Experimentally, LiCoO2 (R-3m) has a formation enthalpy of -678.1 kJ/mol (powder, 298 K, high-temperature oxide melt drop solution calorimetry). DFT-PBE predicts that O2-LiCoO2 (remark: doubtful: it includes the strain energy of another functional's geometry) has an E_f of -1.43 eV/atom. PET-MAD-S 1.6 (machine-learned potential) gives Ag3ClF2 [I4/mmm] an E_f of -0.97 eV/atom.